Crystal, Space group, Case, lab value, Functional, Remark, Result
BaLaAlO4, No. 107, -, -, HSE06@PBE, -, calculated minimum direct band gap 4.708 eV
Li4PbSe2I2, P4/mmm, -, -, mBJ, -, calculated minimum direct band gap 1.447 eV
Mg2Zn2SeTe3, No. 25, -, -, PET-MAD-S 1.6 (machine-learned potential), without LO-TO splitting, top zone-centre optical mode 287 cm-1
Mg2HfGeO6, No. 146, -, -, DFT-PBE, doubtful, lowest Γ-point phonon frequency excluding acoustic modes (imaginary reported as negative) 147.1 cm-1
Ba2SnTiO6, No. 38, -, -, MACE-MPA-0 (machine-learned potential), -, E_form -2.77 eV/atom
Fe5Co2, No. 69, ε_biax = +1.6% in the (001) plane, -, EAM (force field), -, cell volume per atom 11.8 Å^3/atom
In3AlP4, No. 6, -, "In3AlP4 (alloy, P63mc): band gap = 2.05 eV (nanostructure, 300 K, cathodoluminescence)", DFT-PBEsol, -, calculated minimum direct band gap 1.098 eV
PtAg3CuAl3, P4mm, -, -, PET-OMat-S (machine-learned potential), -, elastic constant C11 107.0 GPa; elastic constant C12 110.6 GPa; elastic constant C13 90.97 GPa; elastic constant C33 138.4 GPa; elastic constant C44 48.06 GPa
Ru3Pt, No. 44, ε_biax = +1.5% in the (001) plane, -, DFT-PBEsol, -, cell volume per atom 14.0 Å^3/atom
Ge2ZrHfO6, No. 25, -, -, r²SCANh, -, calculated VBM–CBM gap 2.26 eV
NiFe, No. 221, -, NiFe (P4/mmm): volume = 11.49 Å³/atom (diffraction), DFT (LDA), -, cell volume per atom 10.7 Å^3/atom
ZrNbSiGe, No. 25, -, -, PET-OMat-S (machine-learned potential), -, GH 39.96 GPa; VRH Young's modulus 108.8 GPa; ν (Hill average) 0.361; longitudinal sound speed in the polycrystalline material 5.253 km s⁻¹; vt (polycrystal) 2.448 km s⁻¹; ΘD (elastic) 314.7 K
Al4P2AsSb, No. 160, -, -, DFT-PBEsol, -, calculated minimum direct band gap 0.654 eV
Ge5Sn, No. 119, -, -, PET-MAD-S 1.6 (machine-learned potential), -, cell volume per atom 25.0 Å^3/atom
WSTe, -, "free-standing 2D crystal, strained -0.5% along both in-plane axes", -, DFT-PBE, -, lowest Γ-point phonon frequency excluding acoustic modes (imaginary reported as negative) 149.3 cm-1
TaNbP2, No. 174, -, -, DFT-PBE, doubtful: it includes the strain energy of another functional's geometry, E_form -0.45 eV/atom
cobalt metal (Co), No. 225, uniaxial strain ∥ [111]: +1.5%, "unstrained Co (Fm-3m): volume = 11.13 Å³/atom (291 K, diffraction)", SevenNet-l3i5 (machine-learned potential), -, cell volume per atom 11.1 Å^3/atom
Na2PtO6, R-3, -, -, LAK, doubtful, me* 1.15 m_0
ferroelectric LiNbO3, R3c, -, "formation enthalpy = -2.8299 eV/atom (hexagonal, 298 K)", SevenNet-l3i5+D3(BJ) (machine-learned potential), -, E_form -2.51 eV/atom
V6PtPd, No. 200, ε_biax = -0.75% in the (001) plane, -, DFT-PBEsol, -, cell volume per atom 13.3 Å^3/atom
ZrSi3C3Sn, No. 156, -, -, PET-OMAD-S (machine-learned potential), -, cell volume per atom 14.3 Å^3/atom
BaSrPb2O6, No. 123, -, -, DFT-PBEsol, -, calculated VBM–CBM gap 0.00 eV
Pb2SSe, No. 166, -, -, DFT-r2SCAN, -, E_form -0.70 eV/atom
VPt3, Pm-3m, -1% biaxial strain in the (111) plane, unstrained VPt3 (Pm-3m): volume = 14.49 Å³/atom (diffraction), DFT-PBE, -, cell volume per atom 14.8 Å^3/atom
GeBiSbTe4, -, "free-standing 2D crystal, +3% uniaxial strain along the shortest lattice vector, other dimensions fixed", -, DFT-PBEsol, doubtful, valence band maximum below the vacuum level 4.68 eV
Sn2GeSi, No. 156, uniaxial strain ∥ [0001]: +3%, -, DFT-PBE, -, cell volume per atom 29.2 Å^3/atom
LiMg2Mn3O8, No. 160, ε_biax = -1.2% in the (0001) plane, -, DFT-PBEsol, -, D(E) averaged from about 0.4 eV below to about 0.4 eV above EF 0.204 states/eV per atom; maximum atom-resolved spin moment 2.481 μB; E_strain 3.164 meV/atom; mean biaxial stress (tension positive) -4.044 GPa
Mg2SSe, No. 123, -, -, HSE06@PBE, -, calculated minimum direct band gap 3.260 eV
hcp iridium, No. 194, -, Ir (Fm-3m): volume = 14.15 Å³/atom (diffraction), GFN1-xTB (tight binding), -, cell volume per atom 15.4 Å^3/atom
InBSb2, No. 160, -, -, DFT-r2SCAN, -, cell volume per atom 26.3 Å^3/atom
Fe2Co3Ni3, P-4m2, -, -, DFT-PBEsol, -, net magnetization 1.50 μB/atom
KBiHf2O6, No. 225, -, -, DFT-PBE, doubtful, harmonic average of the effective mass of holes over crystal directions 1.660 m_0